According to DFT-PBEsol, SrSb2Te [P4/mmm] has a theoretical band gap of 0.00 eV.
At the DD-r2SCANH with spin-orbit coupling level, BiC2KO6 [R-3, rhombohedral] shows a theoretical band gap of 5.99 eV.
At the hybrid DFT (HSE06) level, BiCaO3 [R3, rhombohedral] shows a theoretical band gap of 1.76 eV.
At the G0W0 with spin-orbit coupling level, Na2O2Pt [Immm, orthorhombic] shows a theoretical band gap of 3.56 eV.
At the hybrid DFT (HSE06) level, dicalcium germanide [Pnma, orthorhombic] shows a theoretical band gap of 0.74 eV.
According to DFT (r2SCAN), ScNb2AlC2 [P63/mmc] has a theoretical band gap of 0.00 eV.
According to hybrid DFT (HSE06), O6Ti2Zr [Pbcn, orthorhombic] has a theoretical band gap of 4.85 eV.
At the hybrid DFT (HSE06) level, hafnon (hafnium orthosilicate) shows a theoretical band gap of 7.24 eV. In experiments on HfSiO4 (amorphous), the band gap is 6.0 eV.
According to hybrid DFT (HSE06), CsCuMgTe2 [P3m1, trigonal] has a theoretical band gap of 1.77 eV.
At the DFT (r2SCAN) level, In7Pt2Y [I4/mmm, tetragonal] shows a theoretical band gap of 0.00 eV.
At the hybrid DFT (HSE06) level, BaGeP2S6 [P21, monoclinic] shows a theoretical band gap of 3.35 eV.
At the G0W0 with spin-orbit coupling level, elpasolite BiCs2F6Na shows a theoretical band gap of 7.21 eV.
At the r2SCAN+rVV10 level, I2La2O8 [Pc, monoclinic] shows a theoretical band gap of 2.27 eV.
At the r2SCAN+rVV10 level, BiHgLi6 [P-6m2, hexagonal] shows a theoretical band gap of 0.00 eV.
According to DFT (r2SCAN), SrZn5 [Pnma, orthorhombic] has a theoretical band gap of 0.00 eV.
According to hybrid DFT (HSE06), selenium(IV) oxide [Pna21, orthorhombic] has a theoretical band gap of 4.23 eV.
At the hybrid DFT (HSE06) level, HfRb3S2Sb [Cm, monoclinic] shows a theoretical band gap of 0.73 eV.
According to hybrid DFT (HSE06), RbScTe3Zn [Cmcm, orthorhombic] has a theoretical band gap of 1.72 eV.
According to hybrid DFT (HSE06), BaMg3N4Ti [I41/a, tetragonal] has a theoretical band gap of 3.47 eV.
According to hybrid DFT (HSE06), sodium stannite [C2/c, monoclinic] has a theoretical band gap of 2.79 eV.
At the hybrid DFT (HSE06) level, SbF3 [Pnma] shows a theoretical band gap of 6.30 eV. In the lab, SbF3 (Ama2) shows an optical gap of 4.3 eV (UV-vis-NIR absorption edge).
At the G0W0 with spin-orbit coupling level, BaH6IrNa [F-43m, cubic] shows a theoretical band gap of 4.88 eV.
At the hybrid DFT (HSE06) level, Ge2BrCl3 [Pc] shows a theoretical band gap of 3.73 eV.
At the hybrid DFT (HSE06) level, Ba2F6Mg [Fm-3m, cubic] shows a theoretical band gap of 8.72 eV.
At the hybrid DFT (HSE06) level, F4OTlV [P21/c, monoclinic] shows a theoretical band gap of 3.43 eV.
At the r2SCAN+rVV10 level, BeGeTh [P63/mmc, hexagonal] shows a theoretical band gap of 0.00 eV.
At the DFT (r2SCAN) level, Zr2Nb3Mo [R-3m] shows a theoretical band gap of 0.00 eV.
According to r2SCAN+U, Li2O8P2V [P21/c, monoclinic] has a theoretical band gap of 2.52 eV.
According to DD-r2SCANH with spin-orbit coupling, Ga3LiNa2Te6 [Fdd2, orthorhombic] has a theoretical band gap of 2.71 eV.
According to DD-r2SCANH with spin-orbit coupling, GaInSe4Zn [I-4, tetragonal] has a theoretical band gap of 2.13 eV.
According to hybrid DFT (HSE06), P2O3S2 [C2] has a theoretical band gap of 5.59 eV.
At the hybrid DFT (HSE06) level, 4H-SnS2 [P63mc] shows a theoretical band gap of 2.15 eV. As measured, it has a band gap of 2.22 eV (4-layer polytype, optical absorption).